TiO2 (P3221), on the lattice of GeO2
functional: GLLB-SC
remark: doubtful
hole effective mass mh* harmonically averaged over directions: 2.069 mₑ
observed: unstrained TiO2 (anatase, I41/amd): hole mass = 0.8 m_e

cubic lead hafnate (Pm-3m, cubic)
functional: PBEsol+U
polycrystalline shear modulus in the Voigt-Reuss-Hill approximation: 93.16 GPa
Young's modulus (Voigt–Reuss–Hill average): 238.8 GPa
elastic modulus C11: 362.6 GPa
elastic modulus C12: 92.34 GPa
elastic modulus C44: 72.34 GPa

TiGe (titanium germanide) (P63/mmc, hexagonal)
functional: DFT-r2SCAN
formation energy from the elements: -0.5 eV per atom

YbMn2SbBi (P3m1), +1.6% uniaxial strain along [0001]
functional: DFT-PBEsol
mean strain normal to the load axis: -0.558 %

ordered Si0.5Ge0.5 (P-6m2, hexagonal), at 1 GPa
functional: DFT-PBE
ΔV/V0: -1.286 %

InGaO3 (indium gallium oxide) (Cm, monoclinic)
functional: DFT-r2SCAN
average electron effective mass: 0.21 mₑ

ordered In0.5Al0.5Sb (P-4m2, tetragonal), at 8 GPa
functional: DFT-PBEsol
calculated minimum direct band gap: 1.066 eV

Ga4PAs3 (Pmm2)
functional: PET-OMat-S (machine-learned potential)
volume: 23 Å³/atom

Mn-Fe-Pt-Ni compound MnFePtNi5 (P4/mmm, tetragonal)
functional: DFT-PBEsol
volume: 11 Å³/atom

Co-Cu compound CoCu (P-6m2, hexagonal)
functional: DFT-PBE
net spin moment: 0.8 μB/atom

In2GaTe2Se (P3m1), -4.5% biaxial strain in the (0001) plane, other dimensions held
functional: DFT (LDA)
D(E) averaged from about 0.2 eV below to about 0.2 eV above EF: 0.386 states/eV per atom

lead(II) selenide (PbSe), freestanding sheet, +1% biaxial strain in its plane
functional: DFT-PBEsol
hole effective mass mh* harmonically averaged over directions: 0.123 mₑ
E(ε) − E(0): 2.219 meV atom⁻¹
avg. in-plane σ2D (tension > 0): 0.797 N/m

8H-silicon carbide (P63mc, hexagonal), +1.5% uniaxial strain along [11-20]
functional: DFT-PBE
average electron effective mass: 0.39 mₑ
observed: unstrained SiC (phase not stated): electron mass = 0.6 m_e

AlB2-type CaSi2 (P6/mmm)
functional: DFT-r2SCAN
D(E) averaged from about 0.2 eV below to about 0.2 eV above EF: 0.502 states/eV per atom

In4SSe2Te3, freestanding sheet
functional: HSE06@PBE
remark: doubtful
E_vac − E_CBM: 4.0 eV

Pd-Pt compound Pd2Pt3 (R-3m, rhombohedral)
functional: EAM (force field)
polycrystalline shear modulus in the Voigt-Reuss-Hill approximation: 63.86 GPa
Young's modulus (Voigt–Reuss–Hill average): 177.6 GPa
elastic modulus C11: 378.2 GPa
elastic modulus C12: 232.7 GPa
elastic modulus C13: 212.7 GPa
elastic modulus C33: 356.6 GPa

Pb7S5Te2 (C2/m, monoclinic)
functional: DFT-PBEsol
remark: doubtful: the gap is so narrow that the bands may be inverted
hole effective mass mh* harmonically averaged over directions: 0.130 mₑ

rock-salt yttrium monoselenide, +1.2% biaxial strain in the (001) plane
functional: DFT (LDA)
D(E) averaged from about 0.2 eV below to about 0.2 eV above EF: 0.486 states/eV per atom
mean Fermi speed: 8.498 10⁵ m/s
E(ε) − E(0): 4.676 meV atom⁻¹
⟨σ∥⟩ (tension positive): 2.805 GPa

HfZrTiN3 (hafnium zirconium titanium nitride) (Imm2, orthorhombic), -1.6% uniaxial strain along [100]
functional: PET-OMAD-S (machine-learned potential)
volume: 11 Å³/atom

Ag2CdSnTe4 (silver cadmium tin telluride) (I-42m, tetragonal), at 1 GPa
functional: DFT-PBEsol
volume: 32 Å³/atom

alpha-AlF3 (R-3c)
functional: DFT-r2SCAN
crystallographic density Dx: 3.260 g/cm^3
mean NN distance: 1.801 Å
unit cell dimension a: 4.873 Å
lattice constant c: 12.48 Å
mean distance between the aluminum site and the 6 closest atoms: 1.801 Å
observed: density = 3.197 g/cm³ (293 K), a = 4.931, c = 12.446 Å (powder X-ray diffraction)

W2Ti2S7Se (Pm, monoclinic)
functional: rev-vdW-DF2
D(E) averaged from about 0.4 eV below to about 0.4 eV above EF: 0.513 states/eV per atom

cristobalite-type germania (P41212, tetragonal)
functional: PBE0
calculated energy gap: 6.1 eV
observed: GeO2 (rutile, P42/mnm): band gap = 4.68 eV

LaPd2Ge2 (I4/mmm)
functional: MS2
D(E) averaged from about 0.2 eV below to about 0.2 eV above EF: 0.534 states/eV per atom

SnGePb12 (R3m)
functional: PET-OMat-S (machine-learned potential)
volume: 41 Å³/atom

Sr2MnAs2 (strontium manganese arsenide) (Cmcm, orthorhombic)
functional: DFT-PBE
largest atomic spin magnetic moment: 3.080 Bohr magnetons

CuAlTi2O6 (copper aluminum titanium oxide) (R3, rhombohedral), +2.4% biaxial strain in the (0001) plane
functional: DFT-PBEsol
remark: doubtful
average ε∞: 8.963
long-wavelength refractive index n∞ averaged over polarisation directions: 2.994

Li-Pb compound Li3Pb (Fm-3m, cubic), on the lattice of Li3Ge
functional: PET-OMAD-S (machine-learned potential)
longitudinal acoustic velocity (polycrystalline average): 3.672 km s⁻¹
aggregate shear-wave velocity VS: 1.891 km s⁻¹
elastic Debye temperature θD: 257.4 K

Mn3Ni3Cd2C2 (manganese nickel cadmium carbide) (P4mm, tetragonal)
functional: PET-OMat-S (machine-learned potential)
lowest zone-center optical phonon frequency (negative if imaginary): 97.52 cm⁻¹

antifluorite potassium selenide
functional: DFT-PBE
remark: without LO-TO splitting
maximum zone-center phonon frequency (no LO-TO splitting): 118 cm⁻¹

SrAl2HfO6 (strontium aluminum hafnium oxide) (R32, rhombohedral), at 16 GPa
functional: HSE06@PBE
calculated minimum direct band gap: 5.899 eV

cubic Laves phase LuAl2
functional: DFT-PBEsol
lowest zone-center optical phonon frequency (negative if imaginary): 110.8 cm⁻¹